DFT results

- MnBi2Te4, sheet, +6% biaxial strain in its plane: GGA-PBEsol net moment 0.71 μB/atom
- hcp Co (P63/mmc): GGA-PBEsol net moment 1.56 μB/atom; vs experimental value: saturation moment per atom 1.71 μB (hcp)
- tetragonal Ge1 Mn2 O6 Pb1 (P4mm): r²SCAN net moment 0.60 μB/atom
- orthorhombic ordered Ba₀.₅Sr₀.₅RuO₃ (Imm2): r²SCAN net moment 0.40 μB/atom
- monoclinic Cd1 Co3 O4 (Pm): HSE (remark: not the ground state) net moment 1.12 μB/atom
- MnFeCo3Pt3 (P4mm): r²SCAN net moment 1.63 μB/atom
- monoclinic Fe1 Li2 Mn1 O4 (P2), ε_[010] = -0.75%, uniaxial: GGA-PBEsol net moment 0.00 μB/atom
- C14 ScFe₂ (P6₃/mmc), in the ferromagnetic phase: AM05 net moment 0.82 μB/atom; vs experimental value: ScFe2 (P63/mmc): net moment 0.773 μB/atom (at 4 K, from magnetisation isotherms, on a powder)
- B19 TiAu (Pmma): GGA-PBEsol net moment 0.39 μB/atom
- cubic Mg1 O6 Re1 Sr2 (Fm-3m), pressurized to 20 GPa: SCAN net moment 0.00 μB/atom
- orthorhombic Ca1 Fe1 O4 Pb2 (Pmmm): r²SCAN net moment 0.47 μB/atom
- Ti4V4CN7 (Amm2): r²SCAN+rVV10 (remark: doubtful) net moment 0.21 μB/atom
- orthorhombic Mn1 Rb2 Te2 (Ibam): GGA-PBEsol net moment 1.00 μB/atom
- tetragonal Co1 Pd1 (P4/mmm): WC net moment 1.12 μB/atom; vs experimental value: Co1 Pd1 (phase not stated): saturation moment per atom 1.16 μB
- CoCu3 (Pmmm): LDA net moment 0.35 μB/atom
- tetragonal Co2 Fe1 Ni1 (P4/mmm), ε_[100] = +2%, uniaxial: LDA net moment 1.47 μB/atom
- trigonal Pt2 Se4 Te2 V1 (P-3m1): MS2 net moment 0.18 μB/atom
- tetragonal rubidium iron tetrafluoride (P4/mmm): r²SCAN net moment 0.00 μB/atom
- hexagonal B3 C1 V16 Y4 (P-6m2): GGA-PBE net moment 0.00 μB/atom
- orthorhombic Ca3 Ce3 Sn2 (Pmmm): GGA-PBE net moment 0.50 μB/atom
- cubic iron monoselenide (Fm-3m): r²SCAN+rVV10 (remark: not the ground state) net moment 1.82 μB/atom
- cubic Ga1 Ni3 (Pm-3m): GGA-PBE net moment 0.18 μB/atom; vs experimental value: Ga1 Ni3 (Pm-3m): saturation moment per atom 0.029 μB (doped with 0.1 at.% Fe; printed per Fe atom, magnetization)
- orthorhombic Co1 Mn2 Ni1 (Pmmm), +2.25% (100) biaxial strain: WC net moment 0.27 μB/atom
- orthorhombic C2 Mn1 Nb1 (Amm2): GGA-PBE net moment 0.23 μB/atom
- CoPd2Ni3 (Amm2), -2.4% biaxial strain in the (001) plane: GGA-PBE net moment 0.73 μB/atom
- monoclinic O8 Ti1 V3 (C2/m), shear strain of +0.75% between the [100] and [010] directions: LDA net moment 0.23 μB/atom
- FePt2 (P-3m1), on the lattice of FeCo2: GGA-PBE net moment 0.95 μB/atom
- hexagonal ordered MnSe₀.₅Te₀.₅ (P-6m2), (11-20) biaxial strain, ε_∥ = +1%, ε_⊥ = 0: BLYP net moment 0.00 μB/atom
- rhombohedral Bi2 Fe1 O6 Ru1 (R3): r²SCAN net moment 0.41 μB/atom
- double perovskite Ba2NiMoO6 (Fm-3m), at 4 GPa: LDA+U net moment 0.20 μB/atom
- tetragonal Fe3 Ni3 Pt2 (P4mm), ε_[110] = -3%, uniaxial: GGA-PBEsol net moment 1.35 μB/atom
- rhombohedral Co1 Fe1 (R-3m), initial space group R-3m: r²SCAN net moment 2.28 μB/atom; vs experimental value: Co1 Fe1 (phase not stated): saturation moment per atom 2.4 μB (293 K)